CHGNet 0.3.0 (machine-learned potential) predicts that InGaCuO4 (R3m, rhombohedral) has a lowest optical phonon at the zone centre (negative if imaginary) of 75.87 cm⁻¹.
PET-OMAD-S (machine-learned potential) predicts that Zr2WMoN4 (Cm, monoclinic) (remark: without LO-TO splitting) has a highest zone-center phonon of 572 cm⁻¹.
DFT-r2SCAN gives Ga2O3 (gallium oxide) (Ia-3, cubic) a density of 6.220 g/cm³, a mean distance to the nearest neighbour of 1.943 Å, a lattice constant a of 9.286 Å and a mean distance from the Ga site to its 6 nearest neighbours of 2.002 Å. In the lab, Ga2O3 (Ia-3) shows a = 9.255 Å (film, X-ray diffraction). In the lab, Ga2O3 (hexagonal) shows a density of 6440 kg/m³.
BLYP predicts that ZrRuC (P-62m, hexagonal) ((11-20)-plane biaxial strain: -1.2%) has a density of states within about 0.2 eV of the Fermi level of 0.527 states/eV per atom, an energy relative to the unstrained cell of 4.614 meV/atom and a mean in-plane stress, positive in tension of -4.500 GPa.